DFT results

| Crystal | Symmetry | Case | experiment | Functional | V/N [Å3/atom] |
|---|---|---|---|---|---|
| Au (gold) | Fm-3m, no. 225 | uniaxial strain ε = +0.75% along [111] | unstrained Au (Fm-3m): volume 16.88 Å³/atom (293 K, diffraction) | EAM (force field) | 17.0 |
| ordered ZnS₀.₄Se₀.₄Te₀.₂ | R3m, no. 160 | - | - | DFT-PBEsol | 22.1 |
| h-TiAl₂ | - | - | volume 16.09 Å³/atom (diffraction) | r2SCAN+D3(BJ)-ATM | 15.5 |
| Sn₃TeSe₅ | P3m1, no. 156 | - | - | r2SCAN+D3(BJ) | 27.3 |
| Sc2InN3 | P-3m1 | - | - | DFT (r2SCAN) | 11.9 |
| Ca₂PdNiZn | Imm2, no. 44 | ε_biax = +3% in the (001) plane | - | DFT (LDA) | 19.4 |
| ordered GaP₀.₈₇₅As₀.₁₂₅ | R3m, no. 160 | - | - | PET-OMAD-S (machine-learned potential) | 20.4 |
| SrCaO2 | R-3m | - | - | rigid-ion Morse (force field) | 15.2 |